[PBE+U] rutile titanium dioxide (remark: doubtful: it includes the strain energy of another functional's geometry): ΔE relative to P6422 = -48.69 meV/atom
[DFT (PBEsol)] Al₃B₃N₅As (Cm, no. 8): harmonic mean of the directional hole effective masses = 0.565 m0
[DFT-LDA] RuPt (R3̄m, no. 166), ε_biax = +1% in the (0001) plane: average volume per atom = 14 A^3/atom
[rev-vdW-DF2] hexagonal GST-147 (P3̄m1, no. 164), ε_biax = +0.5% in the (0001) plane (remark: doubtful: the gap is so narrow that the bands may be crossed or inverted): computed lowest direct bandgap = 0.087 eV
[MACE-MPA-0 (machine-learned potential)] RbO (P6̄2m, no. 189): formation energy from the elements = -1.1 eV per atom; vs measured: Rb2O2 (Immm): formation enthalpy = -472 kJ/mol (298 K)
[PET-MAD-S 1.6 (machine-learned potential)] Cd₂ZnTe₃ (Imm2, no. 44), ε_biax = -1% in the (010) plane: average volume per atom = 32 A^3/atom
[PBE+D3(BJ)] NbSbF (R3m, no. 160): electronic density of states near the Fermi level (within about 0.2 eV) = 0.433 states/eV per atom, Fermi-surface average of vF = 5.000 10⁵ m/s
[DFT (PBE)] TaCu (P6̄m2, no. 187): crystallographic density Dx = 13.06 g/cc, mean nearest-neighbour distance = 2.791 Å, unit cell dimension a = 2.791 Å, lattice parameter c = 4.606 Å, average Ta-site bond length (12 nearest neighbors) = 2.801 Å
[r2SCAN meta-GGA] NaCaP (P-62m): crystallographic density Dx = 2.299 g/cc, mean nearest-neighbour distance = 2.902 Å, unit cell dimension a = 7.394 Å, lattice parameter c = 4.305 Å, average Na-site bond length (12 nearest neighbors) = 3.159 Å
[WC] Ga₂Al₂SbAs₃ (Fmm2, no. 42): CBM effective mass = 0.13 m0
[LAK] RuNiPt₂ (P4/mmm, no. 123), constrained to the RuNiCu₂ lattice: net spin moment = 0.7 μB/atom
[HSE06@PBE] SnGeSb₄Te₈, freestanding sheet (remark: doubtful): electron affinity = 4.7 eV
[r2SCAN meta-GGA] Y₂Sc₅InN₈ (Cmmm, no. 65), [010]–[001] shear strain: +2.25%: computed lowest direct bandgap = 0.804 eV
[DFT-LDA] Sr₂SbCl (P3m1, no. 156): CBM effective mass = 0.26 m0
[MACE-MPA-0 (machine-learned potential)] SnGeSi2O8 (C2), +2.4% biaxial strain in the (001) plane: average volume per atom = 17 A^3/atom
[SevenNet-l3i5 (machine-learned potential)] ZnSnO₃ (zinc metastannate) (Cm, no. 8): lowest Γ-point phonon frequency excluding acoustic modes (imaginary reported as negative) = 64.64 cm⁻¹
[r2SCAN meta-GGA] GeSi₅C₂ (R3m, no. 160): electronic density of states near the Fermi level (within about 0.2 eV) = 0.223 states/eV per atom
[BLYP] BaFeO₃ (Pm3̄m, no. 221), moments aligned ferromagnetically: average volume per atom = 13 A^3/atom; vs measured: BaFeO3 (R3m): volume = 13.08 Å³/atom (293 K, diffraction)
[rSCAN] GeSi₇ (R3m, no. 160) (remark: doubtful: it includes the strain energy of another functional's geometry): formation energy from the elements = 0.0 eV per atom
[DFT (PBEsol)] PbSiGe₆ (Amm2, no. 38), +0.8% axial strain in the [010] direction (remark: doubtful: the k-mesh, or the interpolation on it, may be too coarse): electronic density of states near the Fermi level (within about 0.2 eV) = 0.076 states/eV per atom
[DFT (PBEsol)] AlBN₂ (R3m, no. 160), -0.5% axial strain in the [0001] direction (remark: doubtful): harmonic mean of the directional hole effective masses = 0.700 m0
[GLLB-SC] TiSn₃S₈, freestanding sheet: computed Eg = 1.4 eV
[vdW-DF-cx] Sr₂HfTiO₆ (Amm2, no. 38), (001) in-plane biaxial strain of +1.5%, no out-of-plane cell relaxation (remark: doubtful): harmonic mean of the directional hole effective masses = 1.394 m0
[DFT (PBEsol)] SrTiO₃ (strontium titanate) (Pm3̄m, no. 221), at 20 GPa: average volume per atom = 11 A^3/atom; vs measured: SrTiO3 (Pm-3m) at ambient pressure: volume = 11.85 Å³/atom (diffraction)